[r2SCAN] Y2CdGe2 in P4/mbm, No. 127: volume = 22.4 Å³ per atom
[r2SCAN] KCu3Se2 in P-3m1, No. 164: volume = 25.4 Å³ per atom
[r2SCAN] Cs2PtSn in Cmcm, No. 63: volume = 44.4 Å³ per atom
[HSEsol] K2S2 in P6_3/mmc, No. 194: volume = 29.3 Å³ per atom
[r2SCAN] Tl2O in R-3m, No. 166: volume = 23.8 Å³ per atom [experiment: volume = 22.51 Å³/atom (diffraction)]
[r2SCAN] HgMo6Se8 in R-3: volume = 21.5 Å³ per atom
[r2SCAN] Zr2Co3Al in P-3m1: volume = 14.8 Å³ per atom
[r2SCAN] zinc blende ZnPo: volume = 31.6 Å³ per atom [experiment: volume = 31.39 Å³/atom (diffraction)]
[r2SCAN] Ca13Ni2Zn4 in Immm, No. 71: volume = 31.9 Å³ per atom
[r2SCAN+rVV10] Bi4Te2O9Br2 in P4mm, No. 99: volume = 16.6 Å³ per atom
[r2SCAN] TlAgF4 in I4_1/amd, No. 141: volume = 14.0 Å³ per atom
[PBE] YbIr in Pm-3m: volume = 19.4 Å³ per atom [experiment: volume = 18.73 Å³/atom (diffraction)]
[PBE] TaIr3 in Pm-3n, No. 223: volume = 15.8 Å³ per atom [experiment: TaIr3 (Pm-3m): volume = 14.70 Å³/atom (diffraction)]
[PBE] LuRuB4 in Cmmm, No. 65: volume = 9.9 Å³ per atom
[r2SCAN+rVV10] B9O13Cl in C2, No. 5: volume = 10.1 Å³ per atom
[HSE06+D3] MnI2 in Ibam, No. 72: volume = 37.0 Å³ per atom
[r2SCAN+rVV10] CoSO3·H2O in P2_1/c, No. 14: volume = 10.0 Å³ per atom
[r2SCANh] Pb2ZnTeO6 in R3, No. 146: volume = 12.9 Å³ per atom
[r2SCAN+U] Tl2CuCoCl6 in Cmc2_1, No. 36: volume = 23.7 Å³ per atom
[r2SCAN+rVV10] Tl2CdTe2 in R-3m: volume = 31.6 Å³ per atom
[r2SCAN] ZnCl2 in Pnnm, No. 58: volume = 20.9 Å³ per atom [experiment: ZnCl2 (P21/c): volume = 25.33 Å³/atom (diffraction)]
[r2SCAN+U] SbF5 in Cmc2_1, No. 36: volume = 16.7 Å³ per atom
[r2SCAN] Cu5Fe3S7 in R3, No. 146: volume = 17.3 Å³ per atom
[PBE] AlZrBO5 in C2/c: volume = 9.2 Å³ per atom